[PBE] intermetallic Hf2Nb3 [Fmmm], ε_biax = +1.5% in the (100) plane: mean atomic volume = 19.8 Å³/atom
[PBE] rock-salt VC [Fm-3m]: mean atomic volume = 9.0 Å³/atom [experiment: volume 9.14 Å³/atom (diffraction)]
[PBE] erbium nickel aluminum germanide Er2Ni2AlGe4 [Cmce]: mean atomic volume = 17.1 Å³/atom
[PW91] rock-salt zirconium nitride [Fm-3m], +1% uniaxial strain parallel to [001]: mean atomic volume = 12.3 Å³/atom [experiment: unstrained ZrN (Fm-3m): volume 11.99 Å³/atom (diffraction)]
[MACE-MPA-0 (machine-learned potential)] Ta2Ti2CN [Pm]: mean atomic volume = 13.2 Å³/atom
[PET-MAD-S 1.6 (machine-learned potential)] CdZn3S3Se [Cm], +0.8% biaxial strain in the (001) plane: mean atomic volume = 21.9 Å³/atom
[MACE-MPA-0 (machine-learned potential)] lanthanum scandium aluminum oxide La2ScAlO6 [I4/m], ε_biax = +0.8% in the (001) plane: mean atomic volume = 12.3 Å³/atom
[SevenNet-l3i5 (machine-learned potential)] stannite-type copper cadmium tin selenide: mean atomic volume = 25.4 Å³/atom [experiment: volume 24.26 Å³/atom (diffraction)]
[PBEsol] L21 TmAu2In: mean atomic volume = 20.4 Å³/atom [experiment: volume 20.14 Å³/atom (diffraction)]
[PW91] Co2PI [P-6m2]: mean atomic volume = 16.3 Å³/atom
[LAK] strontium titanium tin oxide Sr2TiSnO6 [P4/mmm], P = 4 GPa: mean atomic volume = 12.7 Å³/atom
[MS2] B1 lead sulfide: mean atomic volume = 26.2 Å³/atom [experiment: volume 25.98 Å³/atom (200 K, diffraction)]
[PBEsol] α-magnesium hydride: mean atomic volume = 10.0 Å³/atom [experiment: volume 10.27 Å³/atom (diffraction)]
[LDA] SrCu2O3 [Cmmm], at 3 GPa: mean atomic volume = 12.2 Å³/atom
[PBE+D3(BJ)] zinc-blende magnesium sulfide, +1.5% uniaxial strain parallel to [111]: mean atomic volume = 22.4 Å³/atom [experiment: unstrained MgS (Fm-3m): volume 17.61 Å³/atom (diffraction)]
[r²SCAN] potassium hexachlorotantalate(IV) [Fm-3m], +3% uniaxial strain parallel to [110]: mean atomic volume = 27.0 Å³/atom [experiment: unstrained K2TaCl6 (Fm-3m): volume 27.72 Å³/atom (293 K, diffraction)]